Simulation summary

ZnInSbSe (R3m, #160), (11-20) slab by r²SCAN+rVV10 -> IP 4.9 eV
Ti3V2Mn3 (Immm, #71) by r²SCAN+DMFT at 600 K with a fixed double counting, paramagnetic -> DMFT-calculated electronic gap of the paramagnet 0.0 eV, mass enhancement m*/m from DFT+DMFT 1.26, DMFT Sommerfeld coefficient Cel/T per formula unit 22.4 mJ/(mol K²), largest DMFT instantaneous on-site magnetic moment (z component) 1.88 μB, largest PM-state long-lived site magnetic moment along one axis calculated with DMFT 0.23 μB
Sr(SCN)2 (C2/c) by r2SCAN -> bulk modulus B 27 GPa
chromium tetrafluoride (CrF4) (C2/c, #15) by r²SCAN+U -> atomic volume 13 Å3/atom; vs experimental value: volume = 12.42 Å³/atom (diffraction)
V5Si3N (P63/mcm) by r2SCAN -> shear modulus G 140 GPa, elastic modulus 346 GPa
Ti5Co (Cmcm, #63) by r2SCAN -> formation energy from the elements 0.0 eV/atom
cristobalite-like germanium diselenide (I-42d, #122) by r²SCAN+rVV10 -> shear modulus G 14 GPa, elastic modulus 35 GPa; vs experimental value: GeSe2 (amorphous): shear modulus = 10 GPa, Young's modulus = 27.5 GPa
Ti2Ni (Fd-3m, #227), temperature: 300 by Boltzmann equation in PET-OMat, on a structure that the potential relaxed and DFT didn't -> mean frequency-normalised phonon linewidth at room temperature from MLIP-based Boltzmann transport 3.00 %, relative weight of the Wigner coherence term in κ_lat at room temperature (BTE with an ML interatomic potential) 24.00 %, 4-phonon scattering normalised by total scattering for heat-transporting modes at room temperature (phonon Boltzmann equation, MLFF) 13.0 %, Λ at κ_cum/κL = 0.5 (MLP-based phonon BTE, 300 K) 10.2 nm
FeRh3Al4 (Im-3m, #229) by r2SCAN -> bulk modulus B 197 GPa
Zn2OS (I-42d, #122) by r2SCAN -> atomic volume 15 Å3/atom
AlSiTe3 (P-31m, #162) by r²SCAN+rVV10 -> formation energy from the elements -0.3 eV/atom
AgSbTe (C2/m) by r²SCAN+rVV10 -> formation energy from the elements 0.0 eV/atom
matlockite-type barium fluorobromide (P4/nmm, #129) by diffusion Monte Carlo on cohesion (with LDA's fixed nodes) -> atomisation energy per atom calculated with diffusion QMC 4.88 eV/atom
Mn2VGe (Fm-3m, #225) by r2SCAN -> formation energy from the elements -0.2 eV/atom
L21 Co2MnAl by r²SCAN, under hydrostatic pressure -> bulk modulus B under hydrostatic conditions 195 GPa
cesium hexachloroplumbate(IV) (Cs2PbCl6) (Fm-3m, #225) by HSE06 -> theoretical min. direct gap 2.43 eV
hexagonal FeInO3 by HSE06 -> formation energy from the elements -1.7 eV/atom
ScAsTe (Pnma, #62) by r2SCAN -> crystallographic density Dx 6.09 g cm⁻³, energy relative to competing phases 51 meV per atom, E_coh per atom 4.15 eV/atom
Mn13Ge2 (P-1, #2) by r2SCAN -> theoretical VBM–CBM gap 0.0 eV
LiIr3 (P63/mmc, #194) by r2SCAN (remark: the magnetic order is undecided) -> largest atomic magnetic moment 0.38 μB, saturation magnetisation μ_0M_s 0.26 T, magnitude of the spin polarisation P at the Fermi energy 31 %, E(lowest non-FM order) − E(FM) 4 meV per magnetic atom
ε-dititanium nitride by r2SCAN -> shear modulus G 123 GPa, elastic modulus 310 GPa
V3GaC2 (P63/mmc, #194) by r2SCAN -> net magnetization 0.0 μB/atom
zirconium trisulfide (ZrS3) (P21/m, #11) by diffusion Monte Carlo on cohesion (with LDA's fixed nodes) -> atomisation energy per atom calculated with diffusion QMC 5.09 eV/atom
orthorhombic cobalt ditelluride (Pnnm, #58) by r2SCAN -> atomic volume 22 Å3/atom; vs experimental value: volume = 21.60 Å³/atom (diffraction)